Simulation summary

Compound & Space group & Case & measured & Theory & Remark & Result \\
\hline
cadmium monosulfide (CdS) & P6₃mc & - & - & GGA-PBEsol & - & frequency of the lowest Γ-point optical mode (negative values denote imaginary frequencies) 20.36 cm⁻¹ \\
Cu₅Ni₃ & P2/m & - & - & GGA-PBE & - & computed band gap Eg 0.00 eV \\
Ag₂As₂S₆Sn & P-3 & - & - & GGA-PBE & without LO-TO splitting & maximum zone-center phonon frequency (no LO-TO splitting) 360 cm⁻¹ \\
Al₂LaO₆Y & Imm2 & - & - & GGA-PBE & - & a 5.343 angstrom; b-axis length 7.555 angstrom; c 5.360 angstrom; ρ 5.799 g/cm^3; average nearest-neighbor distance 1.999 angstrom \\
cubic zinc telluride & - & - & band gap = 2.28 eV (298 K) & LDA & - & computed band gap Eg 1.29 eV \\
selenious anhydride (SeO₂) & Pmc2₁ & +1% biaxial strain parallel to (001) & - & HSE06@PBE & doubtful: the step to a band edge, which was taken from another method's bands, may not hold here & computed minimum direct energy gap 5.172 eV \\
mercury monobromide (HgBr) & I4/mmm & - & highest zone-centre phonon = 221 cm⁻¹ (tetragonal, Raman spectroscopy) & r2SCAN+D3(BJ) & without LO-TO splitting & maximum zone-center phonon frequency (no LO-TO splitting) 210 cm⁻¹ \\
ordered Rb₁.₅K₀.₅CrF₆ & P-4m2 & - & - & PBE+U & - & maximum local spin moment 2.010 μB \\
ordered Ba₀.₅Sr₀.₅HfO₃ & P4₂/mcm & - & - & GGA-PBE & - & effective mass of electrons 0.55 mₑ \\
MnReS4 & P-1 & -0.75% uniaxial strain along [001] & - & PBE+D3(BJ) & - & longest S bond length in the first coordination shell 2.471 angstrom; average Poisson strain 0.178 % \\
NaCl-type silver monochloride & - & - & band gap = 3.25 eV (4.2 K, optical absorption) & GW (G₀W₀@PBE) & - & computed band gap Eg 2.28 eV \\
ordered KI₀.₅Br₀.₅ & P4/mmm & - & - & r²SCAN & - & elastic stiffness c13 3.85 GPa; elastic stiffness c33 34.95 GPa; elastic stiffness c44 4.43 GPa; Poisson's ratio (Voigt–Reuss–Hill average) 0.273; vL (polycrystal) 2.877 km/s; vt (polycrystal) 1.608 km/s \\
AlBi₂O₆Ti & I4/m & 12 GPa & - & LDA & - & volume 10.5 A^3/atom \\
Sc2Te3 & - & sheet & - & HSE & - & ionisation energy 5.77 eV \\
ordered CdSe₀.₅Te₀.₅ & P-4m2 & - & - & BLYP & - & E − E(R-3m) -211.7 meV atom⁻¹ \\
AlBMn₃ & Pm-3m & 10 GPa & - & LDA & - & volume 10.5 A^3/atom \\
layered perovskite dipotassium nickel tetrafluoride & - & applied [100]–[001] shear of +4.5% & - & GGA-PBE & - & average nearest-neighbor distance 2.213 angstrom; shortest Ni–neighbor distance in the first coordination shell 2.024 angstrom; longest Ni bond length in the first coordination shell 2.033 angstrom \\
tetragonal diplatinum silicide & - & +1% equibiaxial strain in (001), other strain components zero & - & GGA-PBE & - & density of electronic states g(E) within roughly 0.2 eV on either side of the Fermi level 0.281 states/eV per atom; average Fermi velocity 9.519 10⁵ m/s; ΔE vs. the undeformed cell 4.776 meV atom⁻¹; half-trace of the in-plane stress tensor (compression negative) 4.639 GPa \\
Sr2TiRuO6 & P4/mmm & - & - & GGA-PBE & - & a 3.931 angstrom; c 7.948 angstrom; ρ 5.680 g/cm^3; average nearest-neighbor distance 2.123 angstrom; shortest Sr–neighbor distance in the first coordination shell 2.768 angstrom; longest Sr bond length in the first coordination shell 2.823 angstrom \\
CaCu5-type SrCu5 & P6/mmm & +1.5% biaxial strain in the (0001) plane & - & r²SCAN & - & relative change in the (0001) interplanar spacing -1.166 % \\
SnGe2Se3 & Cm & +1.6% biaxial strain in the (001) plane & - & HSE06@PBE & - & computed band gap Eg 0.45 eV \\
Ge₂O₆Sn & C222 & - & - & MACE-MPA-0+D3(BJ) (machine-learned potential) & without LO-TO splitting & maximum zone-center phonon frequency (no LO-TO splitting) 925 cm⁻¹ \\
Pb2SeTe & R-3m & at 1 GPa & - & PET-MAD-S 1.6 (machine-learned potential) & - & frequency of the lowest Γ-point optical mode (negative values denote imaginary frequencies) 45.33 cm⁻¹ \\
trisilver arsenide (Ag₃As) & Pmm2 & - & - & GGA-PBEsol & - & volume 17.1 A^3/atom \\
Pd & Fm-3m & - & volume = 14.75 Å³/atom (diffraction) & TPSS & - & volume 14.9 A^3/atom \\
ordered Zr₀.₅Ti₀.₅N & Cmmm & +0.5% biaxial strain parallel to (010) & - & r²SCAN & - & longest Ti bond length in the first coordination shell 2.245 angstrom; relative change in the (010) interplanar spacing -0.322 % \\
BN & P63/mmc & +2.4% biaxial strain in the (0001) plane & unstrained BN (hexagonal (B12), P63/mmc): a = 2.51, c = 6.7 Å; unstrained BN (layered, graphite-like, P63/mmc): density = 2.25 g/cm³ & rVV10 & - & a 2.576 angstrom; ρ 2.135 g/cm^3; average nearest-neighbor distance 1.487 angstrom; shortest B–neighbor distance in the first coordination shell 1.487 angstrom; longest B bond length in the first coordination shell 1.487 angstrom; relative change in the (0001) interplanar spacing 0.371 % \\
ordered AlP₀.₇₅As₀.₂₅ & Amm2 & - & - & r²SCAN & - & frequency of the lowest Γ-point optical mode (negative values denote imaginary frequencies) 93.25 cm⁻¹ \\
BiCuF₄ & R-3m & 2.5 GPa & - & r²SCAN & doubtful & effective mass of electrons 0.94 mₑ \\
Be₂Ge₂Li & P4/nmm & - & - & LDA & - & ρ 4.102 g/cm^3; average nearest-neighbor distance 2.361 angstrom; a 3.701 angstrom; c 10.06 angstrom; average nearest-neighbor distance at the 16-coordinate Li site 2.985 angstrom \\
body-centered cubic elemental tantalum & - & - & volume = 18.01 Å³/atom (diffraction) & GGA-PBEsol & - & volume 17.6 A^3/atom \\
w-indium mononitride & - & - & density = 6.89 g/cm³ (298 K, Archimedean displacement), a = 3.533, c = 5.692 Å & GGA-PBE & - & ρ 6.658 g/cm^3; average nearest-neighbor distance 2.183 angstrom; a 3.581 angstrom; c 5.788 angstrom; average nearest-neighbor distance at the 4-coordinate In site 2.185 angstrom \\